Calculated properties

According to r²SCAN+rVV10, an ultrathin sheet of TeP2O6F2 (No. 147) (N = 2 layers) has a theoretical direct gap Eg,dir of 4.435 eV.

According to HISS, a sheet of InGa3Se4 (Cm) (2 layers) has a theoretical direct gap Eg,dir of 2.597 eV and a hole effective mass mh* harmonically averaged over directions of 3.473 mₑ.

At the DFT (r2SCAN) level, an ultrathin sheet of Tl2HfSe3 (No. 11) (1-layer) shows a theoretical direct gap Eg,dir of 1.137 eV.

At the LDA+SOC level, Cs2NaScH6 (No. 225) shows a theoretical direct gap Eg,dir of 2.435 eV.

At the HSE12s level, Li2CaI4(110) (No. 12) (d_slab = 17.3 Å) shows a theoretical direct gap Eg,dir of 4.960 eV.

At the DFT (LDA) level, Na2CdSTe(11-20) (No. 156) (d_slab = 11.4 Å) shows a theoretical direct gap Eg,dir of 1.478 eV.

At the DFT (r2SCAN) level, the (110) surface of SrCaHgP2 (Cmc21) (12.3 Å film) shows a theoretical direct gap Eg,dir of 1.031 eV.

Experiment gives bulk PbSnO3 (Fd-3m) a band gap of 2.8 eV (powder, UV-vis diffuse reflectance). At the DFT (r2SCAN) level, the (100) surface plane of PbSnO3 (lead metastannate) (No. 12) (d_slab = 18.8 Å) shows a theoretical direct gap Eg,dir of 2.586 eV.

At the hybrid DFT (HSE06) level, ilmenite-type calcium stannate(10-11) (d_slab = 18.2 Å) shows a theoretical direct gap Eg,dir of 3.844 eV.

At the hybrid DFT (HSE06) level, Cu2ZnSiS3Se(010) (No. 8) (d_slab = 3.7 Å) shows a theoretical direct gap Eg,dir of 3.317 eV.

At the DFT (r2SCAN) level, Mo3Re2S7Te3 (Cm) shows a theoretical direct gap Eg,dir of 0.559 eV.

According to vdW-DF2, LaBrI2(010) (No. 11) (d_slab = 11.4 Å) has a theoretical direct gap Eg,dir of 1.953 eV.

At the hybrid DFT (HSE06) level, FrZnI3(010) (No. 36) (d_slab = 14.7 Å) shows a theoretical direct gap Eg,dir of 4.154 eV.

According to hybrid DFT (HSE06), Ga4AlPSb4(100) (No. 44) (d_slab = 8.5 Å) has a theoretical direct gap Eg,dir of 0.968 eV.

At the HSE06+D3 level, HgHI (No. 1) shows a theoretical direct gap Eg,dir of 2.412 eV.

According to hybrid DFT (HSE06), Li2TlCl3(010) (No. 71) (d_slab = 12.8 Å) has a theoretical direct gap Eg,dir of 4.592 eV.

According to hybrid DFT (HSE06), ScIn2GaN4(010) (No. 12) (d_slab = 6.4 Å) has a theoretical direct gap Eg,dir of 1.103 eV.

At the hybrid DFT (HSE06) level, Sc2PBi(11-20) (No. 166) (d_slab = 3.8 Å) shows a theoretical direct gap Eg,dir of 1.317 eV.

At the HSE12s level, MgHgZnS3(100) (No. 44) (d_slab = 7.9 Å) shows a theoretical direct gap Eg,dir of 2.574 eV.

According to DFT (LDA), the (010) surface plane of NaO (sodium peroxide) (No. 71) (d_slab = 19.4 Å) has a theoretical direct gap Eg,dir of 1.405 eV.

According to HISS, CoPS (Pmn21) has a theoretical direct gap Eg,dir of 2.413 eV.

According to HISS, K2CdO2 (No. 60) has a theoretical direct gap Eg,dir of 3.450 eV.

According to HISS, CuSbS (Pnma) has a theoretical direct gap Eg,dir of 1.045 eV.

At the HSEsol level, an ultrathin sheet of PtS2 (platinum disulfide) (No. 166) (N = 2 layers) shows a theoretical direct gap Eg,dir of 2.352 eV and a hole effective mass mh* harmonically averaged over directions of 0.956 mₑ.

At the HSE03 level, KAuCl4 (potassium tetrachloroaurate) (No. 14) shows a theoretical direct gap Eg,dir of 2.429 eV.

According to hybrid DFT (HSE06), In3B2PAs4 (Imm2) (remark: doubtful) has a theoretical direct gap Eg,dir of 0.330 eV.

At the r²SCAN+rVV10+SOC level, an ultrathin sheet of WSTe (No. 160) (1-layer) shows a theoretical direct gap Eg,dir of 1.427 eV.

At the rVV10 level, a sheet of InSbTe3 (Pnma) (3 layers) shows a theoretical direct gap Eg,dir of 0.678 eV.

According to DFT-PBEsol, the (11-20) surface of Cs4HgP2 (R-3m) (9.2 Å film) has a theoretical direct gap Eg,dir of 0.552 eV.

At the DFT-PBEsol level, CsBr2(100) (No. 139) (d_slab = 12.2 Å) shows a theoretical direct gap Eg,dir of 1.226 eV.

At the hybrid DFT (HSE06) level, the (010) surface of SrS2 (C2/c) (4.5 Å film) shows a theoretical direct gap Eg,dir of 2.725 eV.

At the hybrid DFT (HSE06) level, Cd3Se2Te(010) (No. 43) (d_slab = 19.8 Å) shows a theoretical direct gap Eg,dir of 1.754 eV.